DFT results

CaCo4Zn8 in I4/mmm, No. 139; DFT (r2SCAN); formation energy from the elements: -0.13 eV/atom
Ti2Pd3Au in P4mm, No. 99; DFT (r2SCAN); elastic shear modulus: 56.6 GPa; Young's modulus (Y): 154 GPa; Poisson's ratio: 0.36; crystal density: 10.9 g/cm^3; incompressibility K: 179 GPa; universal elastic anisotropy (AU): 2.4
V3MoMn2 in P4/mmm, No. 123; DFT (r2SCAN); elastic shear modulus: 98.5 GPa; Young's modulus (Y): 234 GPa; Poisson's ratio: 0.19; crystal density: 7.25 g/cm^3; incompressibility K: 124 GPa; universal elastic anisotropy (AU): 0.08
Ta4Nb7 in P-1, No. 2; DFT (r2SCAN); worst-axis resistivity scaling figure of merit ρ0 × λ: 6.24 ×10⁻¹⁶ Ω m²
NaGaTeS in I2_12_12_1, No. 24; r2SCAN+rVV10; theoretical smallest direct gap: 2.60 eV; theoretical band gap including spin-orbit coupling: 2.52 eV
NiPdTe6 in R-3, No. 148; r2SCAN+rVV10; ⟨q_Bader⟩(Ni): 0.06 e; ⟨q_Bader⟩(Pd): -0.19 e; ⟨q_Bader⟩(Te): 0.02 e
YFe2Si3 in Cmcm, No. 63; DFT (r2SCAN); ωp: 2.67 eV; Fermi velocity vF (rms): 2.84 ×10⁵ m/s; electrical resistivity times electron MFP: 20.6 ×10⁻¹⁶ Ω m²; smallest principal plasma frequency: 2.40 eV; maximum Drude plasma frequency: 2.92 eV; resistivity × MFP along the best axis: 18.3 ×10⁻¹⁶ Ω m²
ordered MgIn0.5Ga0.5 in P4/mmm, No. 123; DFT (r2SCAN); ωp: 9.27 eV; Fermi velocity vF (rms): 14.3 ×10⁵ m/s; electrical resistivity times electron MFP: 8.49 ×10⁻¹⁶ Ω m²; smallest principal plasma frequency: 8.81 eV; maximum Drude plasma frequency: 9.48 eV; resistivity × MFP along the best axis: 8.28 ×10⁻¹⁶ Ω m²
BiInSeS2 in P2_1/m, No. 11; r2SCAN+rVV10; mean Bader basin volume V_Bader of Bi: 24.6 Å^3; mean Bader basin volume V_Bader of In: 18.3 Å^3; mean Bader basin volume V_Bader of Se: 37.8 Å^3; mean Bader basin volume V_Bader of S: 26.3 Å^3
Hg3UCl6 in C2/c, No. 15; r2SCAN+rVV10; shortest U–Cl bond length: 2.53 Å; Hg–Hg nearest-neighbor distance: 2.68 Å
Ca3La2Si4 in P2_1/c, No. 14; DFT (r2SCAN); pressure derivative of the band gap: -15.3 meV/GPa; theoretical dE_g/d ln V: 0.81 eV; theoretical change in the smallest direct energy gap per unit volumetric strain: 1.11 eV; incompressibility K: 52.7 GPa
WPt3 in I4/mmm; DFT (r2SCAN); Pt–Pt nearest-neighbor distance: 2.75 Å; shortest W–Pt bond length: 2.75 Å
AgZn3 in Pmm2; DFT (r2SCAN); interband part of Im ε(ω) at a photon energy of 3 eV: 13; interband part of Im ε(ω) at a photon energy of 5 eV: 2.5
C2H8CdCl2N4S2 in Pmn21; r2SCAN+rVV10; energy above the convex hull: 72 meV/atom; cohesive energy: 3.80 eV/atom; crystal density: 2.37 g/cm^3
La6Ir3In in P2_1/m, No. 11; DFT (r2SCAN); theoretical energy gap: 0.00 eV
InAsO4 in I41/amd; DFT (r2SCAN); electron effective mass: 0.26 m₀
Bi2AlTe2BrCl4 in C2/c, No. 15; r2SCAN shifted to the HSE06 gap + SOC; n(0): 2.81; ε_inf: 7.87; index of refraction at 589 nm: 3.20; double refraction at long wavelengths: 0.608; 589 nm birefringence: 0.766; direct-transition absorption onset at α = 1 × 10⁴ cm⁻¹: 1.16 eV
Fe2Ni9Zn in P4/mmm; DFT (r2SCAN); formation energy from the elements: -0.13 eV/atom
Tm2Zn17 in P6_3/mmc, No. 194; DFT (r2SCAN); mean atomic volume: 15.2 Å³ per atom; vs lab value: Tm2Zn17 (R-3m): volume 15.91 Å³/atom (diffraction)
RbKSe5 in Cm; r2SCAN+rVV10; b-axis hole effective mass: 0.29 m₀; valence-band hole effective mass at an angle of 12° to c: 0.50 m₀; hole effective mass at 12° from the a* axis: 1.6 m₀
Nb14MoGa in P4/mmm, No. 123; DFT (r2SCAN); ħω_p (intraband, unscreened): 5.48 eV; position of the lowest plasmon resonance: 11.59 eV; localised surface plasmon Q factor (−ε1/ε2) for 633 nm light: 0.46; absorptance averaged over the solar spectrum in the opaque limit: 31 %; luminous transmittance of a 10 nm thick film: 20 %; bandwidth of hyperbolic dispersion: 0.00 eV
Ba4PtRe2O12 in C2/m; r2SCAN shifted to the HSE06 gap; n(0): 2.42; ε_inf: 5.84; index of refraction at 589 nm: 2.81; double refraction at long wavelengths: 0.183; 589 nm birefringence: 0.575; direct-transition absorption onset at α = 1 × 10⁴ cm⁻¹: 2.17 eV
Ag3PdSc3O8 in C2/m, No. 12; DFT (r2SCAN); Ag 4d orbital occupancy per atom: 9.7; occupied Ag 4d band centre relative to the VBM: -2.67 eV; Pd 4d orbital occupancy per atom: 7.9; occupied Pd 4d band centre relative to the VBM: -3.81 eV; Sc 3d orbital occupancy per atom: 1.2; occupied Sc 3d band centre relative to the VBM: -3.26 eV
Na4U3RuN8 in R-3m, No. 166; DFT (r2SCAN); basal-plane hole effective mass: 1.2 m₀; hole effective mass along c: 2.2 m₀